| compound | symmetry | case | method | result | experiment |
|---|---|---|---|---|---|
| ScTiRh5P2 | P4/mmm | wavelength: 405, thickness: 10 | r2SCAN, from the optical spectrum | intraband plasma frequency 3.44 eV | - |
| PbAl2I8 | P2/c | - | r2SCAN+rVV10 | net magnetization 0.00 μB per atom | - |
| Hf5Si3C | P63/mcm | - | PBEsol, quasi-harmonic to first order | PBEsol coefficient of linear thermal expansion (CLTE) at 300 K, averaged over the three axes 7.5 ×10⁻⁶ K⁻¹; average linear thermal expansion coefficient from 300 to 1000 K calculated with PBEsol 8.2 ×10⁻⁶ K⁻¹; GGA-PBEsol mean Grüneisen coefficient at 300 K 1.56; isochoric thermal pressure coefficient at 300 K calculated with the PBEsol functional 3.57 MPa/K | - |
| HfGe2Te4Se | Cmcm | - | r2SCAN+rVV10 | volume 29.2 Å³/atom | - |
| ZnBeSi2O6 | C222 | - | r2SCAN, at 300 K with vibrations | r2SCAN volume at 300 K including vibrational effects 12.35 Å³/atom | - |
| MgC4O4 | C2/m | - | DFT-r2SCAN | net magnetization 0.00 μB per atom | - |
| β-antimony tetroxide | C2/c | - | r2SCAN+rVV10 | static relative permittivity 19.5 | SbO2 (cervantite, Pna21): static permittivity 10.1 (at 1.75-2 MHz) |
| strontium peroxide (SrO2) | I4/mmm | - | DFT-r2SCAN | volume 13.9 Å³/atom | volume 13.76 Å³/atom (diffraction) |
| Li2SrHg | Fm-3m | - | DFT-r2SCAN | volume 24.0 Å³/atom | - |
| CaMg2 | Fd-3m | - | DFT-r2SCAN | solar absorptivity of a planar surface 19 %; −ε′/ε″ (250 nm) 1.04; reflectivity R(λ = 250 nm) 54 %; light transmittance τv of a layer of thickness 10 nm under daylight illumination 53 %; reflectivity difference ΔR between polarisations at λ = 250 nm 0 points | - |
| Cu3InCl6 | P31m | - | the Wannier-Mott model (on r2SCAN's masses and permittivity) | Eb (Wannier-Mott) 0.385 eV; Wannier-Mott exciton radius 4.5 Å | - |
| Li4Sr3Sb4 | Immm | - | DFT-r2SCAN | volume 26.2 Å³/atom | volume 26.35 Å³/atom (diffraction) |
| BaRhSi | Pnma | - | DFT-r2SCAN | hyperbolic bandwidth 0.00 eV; chroma C* 7; lightness in CIE L*a*b* colour space 70; a* (redness/greenness) -1; CIELAB b* 7; solar absorptivity of a planar surface 56 % | - |
| KMn2AsSe | I4mm | element: Mn | r2SCAN+U+V | average U value from linear response theory with r²SCAN 4.91 eV; r2SCAN linear-response inter-site V averaged over the ligands 0.08 eV | - |
| TlI-type tin monosulfide | - | - | r2SCAN+rVV10 | electron density-of-states effective mass 0.36 m_e; smallest principal value of the conduction-band effective mass tensor 0.09 m_e; heaviest principal electron mass 0.79 m_e; energy separation to the next conduction band at the CBM 3.41 eV; density of states effective mass of holes mdh 0.28 m_e; hole effective mass in the lightest direction 0.06 m_e | SnS (orthorhombic, Pnma): electron mass 0.45 m_e (density-of-states), hole mass 0.95 m_e (density-of-states) |
| Rb2(N3)Br | I4/mcm | - | DFT-HSE06 | computed Eg^dir 5.11 eV | - |
| K3AsSe4 | R3c | temperature: 300 | Boltzmann equation in PET-MAD, on a structure that the potential relaxed and DFT didn't | direction-averaged lattice thermal conductivity at 300 K from the phonon BTE with a machine-learning interatomic potential 0.35 W/(m·K); lattice thermal conductivity along the most conductive direction at 300 K from the Boltzmann transport equation with a machine-learned potential 0.36 W/(m·K); lattice thermal conductivity along the least conductive direction at 300 K (BTE, machine-learned potential) 0.32 W/(m·K); κL anisotropy (max/min) at 300 K from the phonon BTE with an ML potential 1.10; average lattice thermal conductivity without isotope scattering at 300 K from the Boltzmann transport equation with a machine-learned interatomic potential 0.35 W/(m·K); avg. phonon linewidth/frequency (300 K, BTE, ML potential) 7.0 % | - |
| CsTl(NO3)2 | Pmm2 | - | DFT-HSE06 | computed Eg^dir 4.95 eV | - |
| LaBiO3 | P21/c | - | DFT-HSE06 | computed band gap 3.89 eV | - |
| GeBr2 | Pbcn | - | optB86b-vdW | computed band gap 1.81 eV | - |
| LaCoNiAl5 | Imm2 | - | DFT-r2SCAN | intrinsic (phonon-limited) resistivity along the easy transport direction at 300 K 12.58 μΩ·cm; resistivity anisotropy ρ_max/ρ_min 1.91; Ziman resistivity ρe-ph at T = 77 K (r²SCAN) 2.13 μΩ·cm; r2SCAN phonon-limited TCR at 300 K 0.381 % per K; Drude mean free time of electrons at 300 K from the r2SCAN functional 16.0 fs; r2SCAN plasma frequency 4.26 eV | - |
| Lu2NiIr | Fm-3m | - | DFT-r2SCAN | volume 18.1 Å³/atom | - |
| Tl2MoO4 | C2 | - | r2SCAN+rVV10 | volume 18.6 Å³/atom | Tl2MoO4 (P-3m1): volume 19.68 Å³/atom (350 K, diffraction) |
| HfZrPdH2 | I4mm | - | DFT-r2SCAN | D_calc 9.88 g/cm³; energy above the convex hull of competing phases 78 meV per atom; atomization energy per atom 4.74 eV/atom; total DOS at the Fermi energy 0.66 per eV per atom | - |